{"compound": "Zr-Fe-Ga compound Zr3Fe8Ga", "space_group": "#160", "method": "r2SCAN", "incompressibility [GPa]": 141}
{"compound": "Y3RuPd2", "space_group": "P4/mmm", "method": "r2SCAN", "incompressibility [GPa]": 102}
{"compound": "MgCo2(PO4)2F2", "space_group": "#2", "method": "r2SCAN+U", "incompressibility [GPa]": 96}
{"compound": "Hg3ZrS2Cl6", "space_group": "#14", "method": "r2SCAN+rVV10", "incompressibility [GPa]": 26}
{"compound": "Ni-Pt-Cu compound NiPt2Cu2", "space_group": "#12", "method": "r2SCAN", "incompressibility [GPa]": 207}
{"compound": "Rh-Sn compound RhSn4", "space_group": "#142", "method": "r2SCAN", "incompressibility [GPa]": 74}
{"compound": "Ti2VRh5", "space_group": "Pbam", "method": "r2SCAN", "incompressibility [GPa]": 236}
{"compound": "MgNb2Ni9", "space_group": "P4/mmm", "method": "r2SCAN", "incompressibility [GPa]": 197}
{"compound": "barium calcium aluminum arsenide Ba2CaAl2As4", "space_group": "#12", "method": "r2SCAN+rVV10", "incompressibility [GPa]": 48}
{"compound": "rhodium iridium telluride RhIrTe4", "space_group": "#10", "method": "r2SCAN+rVV10", "incompressibility [GPa]": 61}
{"compound": "SrNi3As2", "space_group": "C2/m", "method": "r2SCAN", "incompressibility [GPa]": 80}
{"compound": "C20H28N2O4", "space_group": "P-1", "method": "r2SCAN+rVV10", "incompressibility [GPa]": 18}
{"compound": "Tm2Fe2Si2C", "space_group": "C2/m", "method": "r2SCAN", "incompressibility [GPa]": 114}
{"compound": "RhAsSe", "space_group": "#29", "method": "r2SCAN", "incompressibility [GPa]": 142}
{"compound": "YbRhIn5", "space_group": "P4/mmm", "method": "r2SCAN", "incompressibility [GPa]": 72}
{"compound": "Ba-Mg-Ag compound Ba6Mg5Ag", "space_group": "#65", "method": "r2SCAN", "incompressibility [GPa]": 18}
{"compound": "FeSeBr7", "space_group": "Pc", "method": "r2SCAN+U+rVV10", "incompressibility [GPa]": 11}
{"compound": "Ti3RuPd2", "space_group": "P4/mmm", "method": "r2SCAN", "incompressibility [GPa]": 176}
{"compound": "NiPt3Se8", "space_group": "R-3m", "method": "r2SCAN+rVV10", "incompressibility [GPa]": 42}
{"compound": "Ca-Mg compound CaMg2", "space_group": "#194", "method": "r2SCAN", "incompressibility [GPa]": 32, "observed": "bulk modulus 31.5 GPa (single crystal, Hill average of measured single-crystal elastic constants)"}
{"compound": "Ba2CuO2Br", "space_group": "#166", "method": "r2SCAN+rVV10", "incompressibility [GPa]": 48}
{"compound": "Mn4Fe2GeSi", "space_group": "P-4m2", "method": "r2SCAN", "incompressibility [GPa]": 114}
{"compound": "La-Au-Sn compound La3Au2Sn2", "space_group": "#12", "method": "r2SCAN", "incompressibility [GPa]": 66}
{"compound": "yttrium platinum silicide YPt3Si", "space_group": "#107", "method": "r2SCAN", "incompressibility [GPa]": 180}